Computed values

## Zr3HfO8 in Amm2, orthorhombic, neutral O vacancy (site 2 of 6), 24 atoms/cell
HSE06@PBE results
calculated maximum gap around the Fermi energy: 3.661 eV
calculated electronic gap between occupied and empty levels: 2.013 eV

## TaSi3C4 in P3m1, trigonal, neutral interstitial C, 32 atoms/cell
TPSS results
mean density of states in a window of roughly ±0.4 eV centred on EF: 0.195 states/eV per atom

## NbS2, neutral S vacancy in a sheet, 36-atom cell
PBE results
remark: doubtful
electron work function: 5.4 eV

## ZrSiC2(11-20) slab in R3m, rhombohedral, film thickness 6.6 Å
PET-OMAD-S (machine-learned potential) results
surface energy per unit area: 1.4 J m⁻²

## L10 CuAu(110) slab in P4/mmm, tetragonal, film thickness 8.0 Å
PBEsol results
surface energy per unit area: 1.4 J m⁻²

## PtNiCuAl2 in P3m1, (11-20) surface, 6.1 Å film
PBE results
mean density of states in a window of roughly ±0.2 eV centred on EF: 0.454 states/eV per atom

## HfGeSi4N8 in Pm, monoclinic
PET-OMat-S+D3(BJ) (machine-learned potential) results
Γ-point frequency of the computational cell's topmost phonon branch: 1073 1/cm

## Sc2SrBa2S6 in I4mm, tetragonal
PBE results
calculated bandgap: 1.1 eV

## PtHfSe3Te in P3m1, trigonal, -1% biaxial strain in the (0001) plane
LAK results
mean density of states in a window of roughly ±0.4 eV centred on EF: 0.177 states/eV per atom

## Mo6TaTi in P4/mmm, tetragonal, Zr-on-Ti substitution, 1/4 substitution
MS2 results
remark: doubtful: it includes the strain energy of another functional's geometry
ΔE_sub: 0.6 eV

## Hg2Cd4STe5 in P3m1, trigonal, neutral Hg on the Te site (site 4 of 5), supercell size: 36 atoms, reference: pure elements
WC results
remark: doubtful: it includes the strain energy of another functional's geometry
formation enthalpy: 3.1 eV

## SiGe3 in P-4m2, tetragonal
PBE0 results
calculated bandgap: 1.5 eV

## AlInP2 in P3m1, trigonal, Ga-on-Al substitution, 1/9 substitution
HSE06@PBE results
calculated maximum gap around the Fermi energy: 2.165 eV
calculated electronic gap between occupied and empty levels: 2.165 eV
measured: Al0.5In0.5P (alloy, F-43m): smallest direct gap = 2.69 eV (film, 5 K)

## SnSi2Ge3 in Cm, monoclinic
HSE06 results
calculated minimum direct band gap: 1.345 eV

## SnHfO4(100) slab in P2_1/m, monoclinic, film thickness 11.3 Å
PBEsol results
electron affinity (EA): 5.0 eV

## Janus SnSSe in P3m1, trigonal, freestanding sheet, thickness of 5 layers
rev-vdW-DF2 results
remark: doubtful: the gap is so narrow that the bands may be inverted
conduction-band effective mass: 0.37 mₑ

## B1 calcium selenide(110) slab, film thickness 8.4 Å
PBE results
avg. NN distance rNN: 2.863 Å
slab thickness d between the centres of the outermost atoms: 6.440 Å
shortest interatomic distance: 2.834 Å

## magnesium oxide(110) slab, film thickness 17.9 Å
PBE0@PBE results
ionization potential: 6.4 eV
measured: MgO (Fm-3m): ionisation energy = 6.7 eV (MIES)

## CuK5Sb2 in R-3m, rhombohedral
PBEsol results
enthalpy of formation: -0.3 eV atom⁻¹

## TiCo2NiSi5 in Imm2, W substituting for Ti, 1 in 4
PBEsol results
a: 3.775 Å
cell parameter along the b axis: 11.53 Å
c-axis lattice parameter: 5.451 Å
average distance from the dopant site to its 10 nearest neighbors: 2.575 Å
ΔV_atom/V_atom: -0.017 %

## IGZO(11-20) slab in R3m, rhombohedral, film thickness 5.0 Å
PBEsol results
calculated bandgap: 1.2 eV
measured: bulk InGaZnO4 (phase not stated): band gap = 3.4 eV

## PbSnSi2Ge4 in I-4, tetragonal
PET-OMAD-S (machine-learned potential) results
Voigt–Reuss–Hill shear modulus: 28.46 GPa
E_Hill: 73.50 GPa
Γ-point frequency of the computational cell's topmost phonon branch: 374.3 1/cm
formation energy referenced to the I-42d phases of SnSiGe2 and PbSiGe2: 1.107 meV atom⁻¹
ν_VRH: 0.291
longitudinal sound velocity vl (polycrystalline): 4.171 km/s

## GeHfSiO6 in P2
PBE results
remark: doubtful: it includes the strain energy of another functional's geometry
enthalpy of formation: -2.4 eV atom⁻¹

## SiGe7 in P3m1, As substituting for Ge (site 6 of 7), 1 in 63
PBEsol results
a: 3.991 Å
c-axis lattice parameter: 13.03 Å
average distance from the dopant site to its 4 nearest neighbors: 2.482 Å
ΔV_atom/V_atom: 0.365 %